r2SCAN meta-GGA run on BaSrTi2O6 [P4/mmm, tetragonal], ε_biax = -0.5% in the (110) plane finished: calculated lowest direct bandgap = 2.446 eV [experimental value: BaSrTi2O6 (alloy, Pm-3m): smallest direct gap = 3.96 eV (film, optical transmittance)]
MACE-MPA-0 (machine-learned potential) run on Mg2SnGeO6 [R3] finished: E_f = -2.25 eV per atom
DFT-LDA run on WTiSe4, free-standing 2D crystal finished: D(E) averaged from about 0.2 eV below to about 0.2 eV above EF = 0.528 states/eV per atom
SCAN run on Ga2Al2N3Sb [Pm, monoclinic] (remark: doubtful: it includes the strain energy of another functional's geometry) finished: E_f = -0.53 eV per atom
DFT (PBEsol) run on MoReS3Se, free-standing 2D crystal, in-plane strain: +1%, biaxial finished: calculated E_gap = 0.00 eV
WC run on LiAlS2 [P3m1, trigonal], ε_biax = +3% in the (0001) plane (remark: without LO-TO splitting) finished: highest Γ-point phonon frequency = 546 1/cm
DFT (PBEsol) run on W [Fm-3m] finished: D(E) averaged from about 0.2 eV below to about 0.2 eV above EF = 1.270 states/eV per atom, average vF = 4.914 10⁵ m/s
optB88-vdW run on paraelectric LiNbO3, uniaxial [1-100] strain of +2% (remark: doubtful) finished: hole effective mass (harmonic mean over directions) = 1.859 mₑ
DFT-LDA run on RbNaPb2F6 [P4/mmm, tetragonal] finished: hole effective mass (harmonic mean over directions) = 1.051 mₑ
DFT-LDA run on Mo12Pt2AgAl [P2/m], -3% biaxial strain in the (010) plane finished: D(E) averaged from about 0.4 eV below to about 0.4 eV above EF = 0.789 states/eV per atom
SCAN run on PbFCl-type PbFBr, with the lattice vectors of PbFCl finished: hole effective mass (harmonic mean over directions) = 0.965 mₑ
DFT-LDA run on NiS [P42/mmc, tetragonal], with the lattice vectors of PtS finished: average vF = 1.663 10⁵ m/s, largest local spin magnetic moment μ_spin = 0.000 Bohr magnetons [experimental value: unstrained NiS (hexagonal, P63/mmc): ordered moment = 1.7 μB (for Ni, neutron diffraction)]
HSE06@PBE run on MoS2, free-standing 2D crystal finished: conduction band minimum below the vacuum level = 3.90 eV
PBE+D3 run on hieratite (K2SiF6), uniaxial [001] strain of -0.8% finished: strain energy = 0.172 meV per atom, uniaxial stress (tension positive) = -0.190 GPa
TPSS run on CoGa3 [P42/mnm, tetragonal] finished: D(E) averaged from about 0.4 eV below to about 0.4 eV above EF = 0.374 states/eV per atom
DFT (PBEsol) run on Cd2Zn2S3Se [P3m1], +1.5% biaxial strain in the (0001) plane, other dimensions held finished: strain energy = 4.398 meV per atom, average in-plane stress (tensile positive) = 2.010 GPa
DFT (PBEsol) run on Ta4Co7Cu [C2/m, monoclinic], ε_biax = +0.5% in the (100) plane finished: unit-cell parameter a = 8.104 Å, length of lattice vector b = 4.764 Å, unit-cell parameter c = 8.243 Å, D_calc = 13.31 g/cc, mean distance to the closest neighbouring atom = 2.469 Å, shortest bond length from Cu to its first coordination sphere = 2.350 Å
DFT (PBE) run on TiRhCu2Al8 [P422, tetragonal] (remark: doubtful: it includes the strain energy of another functional's geometry) finished: E_f = -0.22 eV per atom
r2SCAN meta-GGA run on YSc5N6 [Pmmm, orthorhombic], ε_biax = -3% in the (001) plane finished: maximum distance from N to its first-shell neighbors = 2.358 Å, (001) out-of-plane strain = 1.526 %
rev-vdW-DF2 run on WO3 [P4/nmm] finished: calculated E_gap = 0.51 eV [experimental value: WO3 (P21/c): band gap = 2.7 eV (n-type)]
DFT-LDA run on W3GeO8 [Pmmm, orthorhombic] (remark: doubtful: it includes the strain energy of another functional's geometry) finished: E_f = -2.15 eV per atom
revTPSS run on Pb2HfRuO6 [I4/m] finished: D(E) averaged from about 0.2 eV below to about 0.2 eV above EF = 0.279 states/eV per atom, spin polarization near the Fermi level = -98.29 %, largest local spin magnetic moment μ_spin = 1.386 Bohr magnetons
DFT (PBE) run on Pb2SnHgTe4 [P4/mmm, tetragonal] finished: D(E) averaged from about 0.2 eV below to about 0.2 eV above EF = 0.279 states/eV per atom
MACE-MPA-0 (machine-learned potential) run on PbZnSe2 [R-3m, rhombohedral] finished: E_f = -0.46 eV per atom